Nb4Rh4Bi3Sb (space group P-43m)
functional: DFT (LDA)
net magnetic moment: 0.0 μB per atom

ZrWTi2Si4 (space group Pm)
functional: DFT-PBEsol
lowest optical phonon at the zone centre (negative if imaginary): 122.3 cm⁻¹

CaAg2GeS4 (space group I222), under uniaxial strain of +1.5% in the [100] direction, other dimensions fixed
functional: AM05
calculated band gap: 0.2 eV

HfSnO4 (space group Cmmm)
functional: DFT-PBEsol
remark: doubtful: the pseudopotential, basis or grid may have caused an error
formation energy: -2.7 eV per atom

Ge3SiO8 (space group C2/m)
functional: DFT-r2SCAN
calculated smallest direct gap: 3.116 eV

MgZr3C (space group Pm-3m)
functional: BLYP
density of states within about 0.2 eV of the Fermi level: 0.575 states/eV per atom

SnBi2Te4 (space group R-3m)
functional: DFT-HSE06
calculated smallest direct gap: 0.845 eV

ordered Sc0.375In0.375Ga0.25N (space group P2/m), -2.4% equibiaxial strain in (010)
functional: DFT-PBEsol
lowest optical phonon at the zone centre (negative if imaginary): 103.0 cm⁻¹
mean electronic relative permittivity: 9.339
long-wavelength refractive index (mean over directions): 3.056

ordered Ga0.5Al1.5BSb3 (space group P3m1)
functional: PET-OMAD-S (machine-learned potential)
remark: without LO-TO splitting
highest zone-center phonon frequency: 561 cm⁻¹

FeB4 (space group Immm)
functional: DFT-r2SCAN
formation energy: -0.1 eV per atom

fluorite-type PtGa2
functional: DFT-PBEsol
volume: 17 Å³ per atom
experimental value: volume 17.21 Å³/atom (diffraction)

BeCu2GeSe4 (space group I-42m)
functional: PET-OMAD-S (machine-learned potential)
volume: 20 Å³ per atom

MgCdSnS3 (space group P3m1), +1% equibiaxial strain in (11-20)
functional: DFT-PBEsol
calculated band gap: 0.5 eV

ordered InTe0.5Se0.5 (space group P-6m2)
functional: optPBE-vdW
shear modulus (Hill average): 10.73 GPa
Young's modulus (Hill average): 27.29 GPa
elastic constant C11: 49.49 GPa
elastic constant C12: 16.95 GPa
elastic constant C13: 8.97 GPa
elastic constant C33: 24.51 GPa

Lu3RhNi2 (space group P4/mmm), with the lattice vectors of Sc3RhNi2
functional: DFT-r2SCAN
remark: without LO-TO splitting
highest zone-center phonon frequency: 187 cm⁻¹

CsNa2H3 (space group Immm)
functional: DFT-PBEsol
volume: 19 Å³ per atom